DFT results

At the DFT-PBEsol level, SrHfBi2Sb4 (space group P4/mmm) (at 4 GPa) shows a lattice constant a of 5.075 Å, a lattice constant c of 7.970 Å, a density of 9.475 g/cm³, a mean distance to the nearest neighbour of 3.173 Å, a shortest distance from Bi to its first shell of neighbours of 3.116 Å and a longest distance from Bi to its first shell of neighbours of 3.985 Å.
According to DFT-PBE, SrCaNCl (space group R3m) (+1.2% biaxial strain in the (0001) plane) has a lattice constant a of 3.829 Å, a lattice constant c of 20.53 Å, a density of 3.386 g/cm³, a mean distance to the nearest neighbour of 2.661 Å, a shortest distance from N to its first shell of neighbours of 2.514 Å and a longest distance from N to its first shell of neighbours of 2.599 Å.
At the DFT-PBEsol level, In3GaSbBi3 (space group Pmm2) (-0.5% uniaxial strain along [100]) shows a lattice constant a of 4.792 Å, a lattice constant b of 4.832 Å, a lattice constant c of 9.608 Å, a density of 8.679 g/cm³, a mean distance to the nearest neighbour of 3.051 Å and a shortest distance from Bi to its first shell of neighbours of 3.049 Å.
At the DFT-PBEsol level, Nb2ZrTiO8 (space group Pmm2) shows a lattice constant a of 3.505 Å, a lattice constant b of 3.506 Å, a lattice constant c of 10.13 Å, a density of 6.041 g/cm³ and a mean distance to the nearest neighbour of 2.003 Å.
According to DFT-PBEsol, CoRuAl2 (space group P4/mmm) (at 6 GPa) has a lattice constant a of 2.883 Å, a lattice constant c of 5.752 Å, a density of 7.430 g/cm³, a mean distance to the nearest neighbour of 2.480 Å and a mean distance from the Ru site to its 8 nearest neighbours of 2.526 Å.
According to rVV10, SnPtSe4 (space group P-3m1) has a lattice constant a of 3.882 Å, a lattice constant c of 11.14 Å, a density of 7.190 g/cm³ and a mean distance to the nearest neighbour of 2.679 Å.
Experimentally, unstrained Cr2TeO6 (P42/mnm) has a = 4.545, c = 8.995 Å (4 K, neutron powder diffraction). According to DFT-PBE, Cr2TeO6 (space group P42/mnm) (+1.5% biaxial strain in the (001) plane) (remark: not the ground state) has a lattice constant a of 4.664 Å, a lattice constant c of 9.075 Å, a density of 5.511 g/cm³, a mean distance to the nearest neighbour of 1.973 Å, a shortest distance from Te to its first shell of neighbours of 1.967 Å and a longest distance from Te to its first shell of neighbours of 2.002 Å.
According to DFT (r2SCAN), WGeSi (space group Cm) (-3% uniaxial strain along [010]) has a lattice constant a of 8.671 Å, a lattice constant b of 3.170 Å, a lattice constant c of 12.75 Å, a density of 11.26 g/cm³, a mean distance to the nearest neighbour of 2.610 Å and a shortest distance from Si to its first shell of neighbours of 2.575 Å.
When HgTe (F-43m) at ambient pressure is measured, the density is 8.17 g/cm³. According to DFT-PBEsol, cinnabar HgTe (space group P3121) (at 2 GPa) has a lattice constant a of 4.412 Å, a lattice constant c of 10.06 Å, a density of 9.639 g/cm³, a mean distance to the nearest neighbour of 2.737 Å, a shortest distance from Hg to its first shell of neighbours of 2.737 Å and a longest distance from Hg to its first shell of neighbours of 3.030 Å.
According to DFT-PBEsol, PbMgFeH6 (space group F-43m) (at 4 GPa) has a lattice constant a of 6.769 Å, a density of 6.283 g/cm³, a mean distance to the nearest neighbour of 1.767 Å, a shortest distance from H to its first shell of neighbours of 1.587 Å, a longest distance from H to its first shell of neighbours of 1.587 Å and a change in volume of -5.350 %.
In the lab, unstrained ZrOS (cubic, P213) shows a density of 4.87 g/cm³. According to DFT (r2SCAN), tetragonal ZrOS (space group P4/nmm) (-1.2% biaxial strain in the (110) plane) has a lattice constant a of 3.595 Å, a lattice constant c of 6.300 Å, a density of 5.683 g/cm³, a mean distance to the nearest neighbour of 2.362 Å, a shortest distance from S to its first shell of neighbours of 2.718 Å and a longest distance from S to its first shell of neighbours of 3.034 Å.
At the DFT-PBEsol level, Sr3Ti2SnO9 (space group P4/mmm) shows a lattice constant a of 3.959 Å, a lattice constant c of 11.84 Å, a density of 5.560 g/cm³ and a mean distance to the nearest neighbour of 2.116 Å.
Experiment gives unstrained SnBi4Te7 (P-3m1) a = 4.399, c = 23.988 Å (300 K, powder XRD). At the rev-vdW-DF2 level, SnBi4Te7 (space group P-3m1) (+1.5% biaxial strain in the (0001) plane) shows a lattice constant a of 4.505 Å, a lattice constant c of 23.72 Å, a density of 7.359 g/cm³, a mean distance to the nearest neighbour of 3.139 Å, a shortest distance from Bi to its first shell of neighbours of 3.102 Å and a longest distance from Bi to its first shell of neighbours of 3.294 Å.
According to DFT-PBE, RuNiCu2 (space group Cm) (+1% biaxial strain in the (100) plane) has a lattice constant a of 9.396 Å, a lattice constant b of 2.561 Å, a lattice constant c of 4.628 Å, a density of 9.572 g/cm³, a mean distance to the nearest neighbour of 2.527 Å and a shortest distance from Ni to its first shell of neighbours of 2.534 Å.
According to DFT-PBE, Pd3Ag3Sn2 (space group Pmm2) (+3% biaxial strain in the (001) plane) has a lattice constant a of 4.878 Å, a lattice constant b of 6.105 Å, a lattice constant c of 4.869 Å, a density of 10.08 g/cm³, a mean distance to the nearest neighbour of 2.824 Å and a shortest distance from Sn to its first shell of neighbours of 2.810 Å.
According to DFT-PBEsol, RuNi2Si6 (space group I4/mmm) (at 4.5 GPa) has a lattice constant a of 3.797 Å, a lattice constant c of 16.52 Å, a density of 5.397 g/cm³, a mean distance to the nearest neighbour of 2.327 Å and a mean distance from the Ru site to its 8 nearest neighbours of 2.403 Å.
According to DFT (r2SCAN), MgZnSn2O6 (space group R3) (at 6 GPa) has a lattice constant a of 5.239 Å, a lattice constant c of 13.87 Å, a density of 6.392 g/cm³ and a mean distance to the nearest neighbour of 2.017 Å.
At the rev-vdW-DF2 level, GeSi3C3Sn (space group P3m1) (at 4.5 GPa) shows a lattice constant a of 3.062 Å, a lattice constant c of 13.36 Å, a density of 4.767 g/cm³, a mean distance to the nearest neighbour of 1.992 Å, a shortest distance from Ge to its first shell of neighbours of 2.468 Å and a longest distance from Ge to its first shell of neighbours of 2.468 Å.
At the DFT-PBEsol level, Fe2Co5Pd3 (space group P3m1) shows a lattice constant a of 2.587 Å, a lattice constant c of 20.71 Å, a density of 10.04 g/cm³ and a mean distance to the nearest neighbour of 2.479 Å.
At the DFT-PBE level, LaBiFe2O6 (space group R3) (+2% biaxial strain in the (0001) plane) shows a lattice constant a of 5.730 Å, a lattice constant c of 13.57 Å, a density of 7.170 g/cm³, a mean distance to the nearest neighbour of 2.063 Å, a shortest distance from Fe to its first shell of neighbours of 1.951 Å and a longest distance from Fe to its first shell of neighbours of 2.181 Å.
According to DFT-PBE, Mo2RhCoAl4 (space group R-3m) (at 12 GPa) has a lattice constant a of 4.219 Å, a lattice constant c of 20.63 Å, a density of 7.233 g/cm³ and a mean distance to the nearest neighbour of 2.553 Å.
According to DFT-PBEsol, MnCoPt (space group I4mm) has a lattice constant a of 2.922 Å, a lattice constant c of 8.851 Å, a density of 13.58 g/cm³, a mean distance to the nearest neighbour of 2.467 Å, a shortest distance from Pt to its first shell of neighbours of 2.595 Å and a longest distance from Pt to its first shell of neighbours of 2.922 Å.
According to DFT-PBEsol, Pb2TiSnO6 (space group Pmm2) has a lattice constant a of 3.998 Å, a lattice constant b of 7.935 Å, a lattice constant c of 4.146 Å, a density of 8.548 g/cm³, a mean distance to the nearest neighbour of 2.048 Å and a shortest distance from Pb to its first shell of neighbours of 2.500 Å.
At the DFT-PBEsol level, SnSiO4 (space group P21) (+0.5% biaxial strain in the (010) plane) shows a lattice constant a of 5.358 Å, a lattice constant b of 4.232 Å, a lattice constant c of 7.847 Å, a density of 3.935 g/cm³, a mean distance to the nearest neighbour of 1.745 Å and a shortest distance from Sn to its first shell of neighbours of 1.938 Å.
According to DFT-PBE, La2Ni12P7 (space group P-3) has a lattice constant a of 9.137 Å and a lattice constant c of 3.788 Å.
As measured, unstrained TiN (Fm-3m) has a = 4.24 Å and a density of 5.39 g/cm³. At the DFT-PBEsol level, TiN (+2.4% biaxial strain in the (111) plane) shows a lattice constant a of 4.251 Å, a density of 5.355 g/cm³, a mean distance to the nearest neighbour of 2.126 Å, a shortest distance from Ti to its first shell of neighbours of 2.126 Å, a longest distance from Ti to its first shell of neighbours of 2.126 Å and a strain normal to the (111) plane of -1.644 %.
According to rev-vdW-DF2, GeSb2S4 (space group R3m) (-0.75% biaxial strain in the (0001) plane) has a lattice constant a of 3.834 Å, a lattice constant c of 38.02 Å, a density of 4.574 g/cm³, a mean distance to the nearest neighbour of 2.654 Å, a shortest distance from Sb to its first shell of neighbours of 2.657 Å and a longest distance from Sb to its first shell of neighbours of 2.908 Å.
According to DFT (r2SCAN), Pb4C3Ge (space group P-4m2) (+1% biaxial strain in the (001) plane) has a lattice constant a of 3.916 Å, a lattice constant c of 11.48 Å, a density of 8.841 g/cm³, a mean distance to the nearest neighbour of 2.387 Å, a shortest distance from Ge to its first shell of neighbours of 2.708 Å and a longest distance from Ge to its first shell of neighbours of 2.708 Å.
According to DFT-PBE, a two-dimensional (2D) nanosheet of InTeI (+0.75% uniaxial strain along a shortest lattice vector) has a lattice constant a of 7.905 Å, a lattice constant b of 8.538 Å, a mean distance to the nearest neighbour of 2.784 Å, a height between the outermost atoms of 5.052 Å, a shortest distance from Te to its first shell of neighbours of 2.846 Å and a longest distance from Te to its first shell of neighbours of 2.894 Å.
At the DFT-PBEsol level, AgCuO4 (space group Amm2) (at 2.5 GPa) shows a lattice constant a of 4.205 Å, a lattice constant b of 2.945 Å, a lattice constant c of 9.757 Å, a density of 6.471 g/cm³, a mean distance to the nearest neighbour of 1.963 Å and a shortest distance from Ag to its first shell of neighbours of 2.015 Å.
At the DFT-PBE level, Pb2AlTaO6 (space group P4/mmm) shows a lattice constant a of 3.986 Å, a lattice constant c of 7.907 Å, a density of 9.492 g/cm³ and a mean distance to the nearest neighbour of 2.107 Å.
At the DFT (LDA) level, ScTaO4 (space group P-4m2) shows a lattice constant a of 3.447 Å, a lattice constant c of 5.073 Å, a density of 7.985 g/cm³ and a mean distance to the nearest neighbour of 1.994 Å.